Calculated properties

2H delafossite CuInO₂, (11-20) plane strained biaxially by +0.8% by PBE => lattice constant a 3.374 Å, lattice constant c 11.77 Å, density 6.067 g/cm³, mean distance to the nearest neighbour 1.951 Å, shortest distance from O to its first shell of neighbours 1.862 Å, longest distance from O to its first shell of neighbours 1.862 Å
Fe₂HfSi₂ [Pbcm] by PBE => lattice constant a 7.431 Å, lattice constant b 7.019 Å, lattice constant c 5.030 Å; vs measured: a = 7.445, b = 7.054, c = 5.057 Å (orthorhombic HfFe2Si2 type, powder X-ray diffraction, on the paper's own axes)
EuGa₄ [I4/mmm], (001) plane strained biaxially by +3% by PBE => lattice constant a 4.564 Å, lattice constant c 10.35 Å, density 6.639 g/cm³, mean distance to the nearest neighbour 2.746 Å, shortest distance from Eu to its first shell of neighbours 3.450 Å, longest distance from Eu to its first shell of neighbours 3.459 Å; vs measured: unstrained EuGa4 (BaAl4-type tetragonal, I4/mmm): a = 4.396, c = 10.661 Å (300 K, powder XRD)
In₃Al₂BN₆ [P31m], uniaxially strained by -0.5% along [0001] by PBE => lattice constant a 5.632 Å, lattice constant c 5.362 Å, density 5.561 g/cm³, mean distance to the nearest neighbour 1.828 Å, shortest distance from Al to its first shell of neighbours 1.846 Å, longest distance from Al to its first shell of neighbours 2.057 Å
WS3 [Imma] by PBEsol => lattice constant a 6.711 Å, lattice constant b 8.151 Å, lattice constant c 5.501 Å, density 6.181 g/cm³, mean distance to the nearest neighbour 2.296 Å, shortest distance from W to its first shell of neighbours 2.339 Å
LaAlZrO₅ [Amm2], external pressure of 6 GPa by r²SCAN => lattice constant a 12.11 Å, lattice constant b 3.853 Å, lattice constant c 10.07 Å, density 4.765 g/cm³, mean distance to the nearest neighbour 1.913 Å, mean distance from the La site to its 6 nearest neighbours 2.398 Å
AuIn₄ [C2/m], uniaxially strained by +0.8% along [010] by PBEsol => lattice constant a 6.155 Å, lattice constant b 3.596 Å, lattice constant c 11.08 Å, density 9.019 g/cm³, mean distance to the nearest neighbour 2.932 Å, shortest distance from Au to its first shell of neighbours 2.803 Å
PbZnSeTe [Fmmm], external pressure of 2 GPa by PBEsol => lattice constant a 7.357 Å, lattice constant b 8.928 Å, lattice constant c 11.83 Å, density 8.191 g/cm³, mean distance to the nearest neighbour 2.856 Å, shortest distance from Pb to its first shell of neighbours 2.812 Å
AlB₂P₂Sb [P3m1], external pressure of 5 GPa by PBE => lattice constant a 3.560 Å, lattice constant c 8.896 Å, density 3.952 g/cm³, mean distance to the nearest neighbour 2.104 Å, shortest distance from P to its first shell of neighbours 1.943 Å, longest distance from P to its first shell of neighbours 2.351 Å
LaAlO3 [I4/mcm], -1.5% uniaxial strain along [001] by PBE => lattice constant a 5.411 Å, lattice constant c 7.557 Å, density 6.421 g/cm³, mean distance to the nearest neighbour 2.032 Å, shortest distance from Al to its first shell of neighbours 1.889 Å, longest distance from Al to its first shell of neighbours 1.927 Å; vs measured: unstrained LaAlO3 (pseudocubic perovskite, R-3c): density = 6.51 g/cm³ (single crystal, 298 K)
Y₂ScInN₄ [Cm], (001) plane strained biaxially by -1% by PBEsol => lattice constant a 10.91 Å, lattice constant b 3.311 Å, lattice constant c 5.812 Å, density 6.300 g/cm³, mean distance to the nearest neighbour 2.280 Å, shortest distance from In to its first shell of neighbours 2.299 Å
HfMn₃Fe₃SiGe₅ [P2] by PBEsol => lattice constant a 4.941 Å, lattice constant b 7.959 Å, lattice constant c 4.960 Å, density 8.825 g/cm³, mean distance to the nearest neighbour 2.475 Å, β of the conventional cell 119.5 °